1. ordered Mg0.5Zn0.5Se in No. 156, biaxially strained by +1.6% in the (0001) plane: PBEsol+D3(BJ) (remark: without LO-TO splitting) top zone-centre optical mode 306 cm⁻¹
2. ordered W0.25Mo0.75S2 in No. 25: PET-MAD-S 1.6+D3(BJ) (machine-learned potential) (remark: without LO-TO splitting) top zone-centre optical mode 443 cm⁻¹
3. CoNiGeSi in No. 4: PET-OMat-S (machine-learned potential) (remark: without LO-TO splitting) top zone-centre optical mode 385 cm⁻¹
4. InCuSc2O4 in No. 187: DFT-LDA (remark: without LO-TO splitting) top zone-centre optical mode 740 cm⁻¹
5. LiAg2 in No. 10, uniaxially strained by +1.5% along [010]: SevenNet-l3i5 (machine-learned potential) (remark: without LO-TO splitting) top zone-centre optical mode 353 cm⁻¹
6. NaZnAs in No. 129: DFT-LDA (remark: without LO-TO splitting) top zone-centre optical mode 248 cm⁻¹
7. titanium monoaluminide in No. 129, uniaxially strained by -1% along [100]: MEAM (force field) (remark: without LO-TO splitting) top zone-centre optical mode 359 cm⁻¹
8. strontium digallide in No. 191, uniaxially strained by -1.5% along [1-100]: r2SCAN meta-GGA (remark: without LO-TO splitting) top zone-centre optical mode 233 cm⁻¹
9. CoNi3GeSi3 in No. 6: GFN1-xTB (tight binding) (remark: doubtful: it relaxed to a cell whose proportions differ from the given one's by over 8%; without LO-TO splitting) top zone-centre optical mode 346 cm⁻¹
10. magnesium titanium trioxide in No. 148, at the lattice parameters of MgSnO3: r2SCAN meta-GGA (remark: without LO-TO splitting) top zone-centre optical mode 653 cm⁻¹; vs measured: unstrained MgTiO3 (R-3): highest zone-centre phonon = 714 cm⁻¹ (powder, 293 K, Raman spectroscopy)
11. AuVC2O6 in No. 148: MACE-MPA-0 (machine-learned potential) (remark: doubtful: it relaxed to a cell whose proportions differ from the given one's by over 8%; without LO-TO splitting) top zone-centre optical mode 1189 cm⁻¹
12. AuLi2F3 in No. 139: PET-MAD-S 1.6 (machine-learned potential) (remark: doubtful: it relaxed to a cell whose proportions differ from the given one's by over 8%; without LO-TO splitting) top zone-centre optical mode 499 cm⁻¹